Computed values

When tetragonal CuGaSnSe4 (space group I-4, #82) is calculated with r2SCAN meta-GGA, the optical dielectric constant calculated with r2SCAN is 9.21. When cubic PdCr2Se4 (space group Fd-3m, #227) is calculated with r2SCAN meta-GGA, the enthalpy of formation is -0.64 eV per atom. When tetragonal Li2CaSiO4 (space group I-42m, #121) (compare: mixture) is calculated with PBEsol against the same mixture, the formation energy with respect to competing phases (PBEsol) is -14 meV atom⁻¹. When trigonal ZnMnO2 (space group P3m1, #156) is calculated with r2SCAN+U, the enthalpy of formation is -1.82 eV per atom. We ran r2SCAN+U fit to orders, mean field on trigonal RbCo(SeO4)2 (space group P-3, #147) and found that its mean-field TC from exchange constants fitted to the energies of magnetic configurations is 18 K. When orthorhombic TiNbBO (space group Cmcm, #63) is calculated with DFT (PBE), the average volume per atom is 10.7 Å³ per atom. When cubic Lu2CdO4 (space group Fd-3m, #227) is calculated with HSE06 hybrid DFT, the theoretical minimum direct energy gap is 3.83 eV. When cubic MnPt6In (space group Fm-3m, #225) is calculated with r2SCAN meta-GGA, the net spin moment is 0.00 Bohr magnetons per atom. When BaRh5Ge3 (space group Cmcm) is calculated with r2SCAN meta-GGA, the net spin moment is 0.00 Bohr magnetons per atom. We ran r2SCAN+rVV10 on triclinic Hg3TcO6 (space group P-1, #2) and found that its enthalpy of formation is -0.91 eV per atom. We ran PBEsol, at 300 K with vibrations on orthorhombic CsCuS (space group Cmcm, #63) and found that its PBEsol volume at room temperature including vibrational effects is 33.33 Å³ per atom. When BaNiTeO6 (space group P312) (element: Li) is calculated with r2SCAN+U, the avg. E_bind of interstitial Li is 3.68 eV per atom, the V_avg for Li intercalation is 3.68 V, the volume increase of the Li-filled structure relative to the unfilled host is 6.8 %, the energy above competing phases after full Li insertion is 13 meV atom⁻¹ and the average lithium insertion voltage is 3.68 V. When cubic MnF2 (space group Fd-3m, #227) is calculated with r2SCAN meta-GGA, the enthalpy of formation is -2.76 eV per atom. Measurements on MnF2 (P42/mnm) find a formation enthalpy of -189 kcal/mol (single crystal, 298 K). We ran r2SCAN+rVV10 on rhombohedral LiBi2SbO6 (space group R3, #146) and found that its average volume per atom is 12.9 Å³ per atom. We ran r2SCAN meta-GGA on rhombohedral Ca3Ni7Ge2 (space group R-3m, #166) and found that its ρ is 6.22 g/cm3, its energy relative to competing phases is 50 meV atom⁻¹, its crystal binding energy relative to isolated atoms is 4.17 eV per atom and its density of states at the Fermi level is 0.46 per eV per atom. We ran DFT (PBE) on rhombohedral Lu5Ni13 (space group R-3m, #166) and found that its ρ is 10.57 g/cm3, its energy relative to competing phases is 3 meV atom⁻¹, its crystal binding energy relative to isolated atoms is 5.04 eV per atom and its density of states at the Fermi level is 1.06 per eV per atom. We ran r2SCAN meta-GGA on orthorhombic Pd2AgSi (space group Cmcm, #63) and found that its net spin moment is 0.00 Bohr magnetons per atom. We ran r2SCAN+U on triclinic CoMnTi2O6 (space group P1, #1) and found that its enthalpy of formation is -2.63 eV per atom. When tetragonal HfNF (space group P4/nmm, #129) is calculated with vdW-DF-cx, the ρ is 8.96 g/cm3 and the energy relative to competing phases is 57 meV atom⁻¹. We ran HSE06 hybrid DFT on demicheleite-(Cl) (BiSCl) and found that its theoretical minimum direct energy gap is 2.58 eV. Measurements on it find a band gap of 1.9 eV (powder). When monoclinic LiAuF4 (space group C2/m, #12) is calculated with DD-r2SCANH with spin-orbit coupling, the smallest vertical gap relative to the band gap Eg, both from DD-r2SCANH is 0.11 eV. We ran r2SCAN+U on monoclinic ZnCrVO5 (space group C2/c, #15) and found that its net spin moment is 0.00 Bohr magnetons per atom. When KMn4P3 (space group P4/mmm) is calculated with r2SCAN+rVV10, the ρ is 3.77 g/cm3, the energy relative to competing phases is 9 meV atom⁻¹ and the crystal binding energy relative to isolated atoms is 3.81 eV per atom. We ran r2SCAN0 on MgBeF4 (space group Cmcm) and found that its net spin moment is 0.00 Bohr magnetons per atom.